Q: What does r2SCAN+rVV10 give for HgSiSe3 (space group No. 4)?
A: The volume is 27 Å³/atom.

Q: What does r²SCAN give for Tm2Ir5B4 (space group No. 69)?
A: The volume is 14 Å³/atom.

Task: estimate the vdW-DF3-opt2 result for PdSeS (space group No. 19).
Answer: volume 20 Å³/atom

Q: What does HSE06+D3 give for SbPoI (space group P3m1)?
A: The volume is 34 Å³/atom.

Task: estimate the optB86b-vdW result for Hg3HfTe2F6 (space group No. 164).
Answer: volume 22 Å³/atom

Q: What does r²SCAN give for LiBiO2 (space group No. 72)?
A: The volume is 14 Å³/atom.
Measurements on it find a volume of 14.51 Å³/atom (diffraction).

Task: estimate the r²SCAN result for Na3H(OH)2 (space group Imm2).
Answer: volume 11 Å³/atom

Task: estimate the r²SCAN result for Tl2BiSbS4 (space group No. 8).
Answer: volume 27 Å³/atom